When spinel CdAl$_{2}$O$_{4}$ (space group Fd$\bar{3}$m) is calculated with PET-OMat-S (machine-learned potential), the volume is 10.9 Å^3/atom.

We ran PET-OMAD-S (machine-learned potential) on GaAlN2 (space group P3m1) (+3% biaxial strain in the (0001) plane) and found that its volume is 11.4 Å^3/atom.

We ran LDA on CaAlSiH (space group P3m1) and found that its volume is 16.2 Å^3/atom.

We ran LDA on 4H diamond (C) (space group P6$_{3}$/mmc) and found that its volume is 5.5 Å^3/atom. Measurements on C (Fd-3m) find a volume of 5.67 Å³/atom (323 K, diffraction).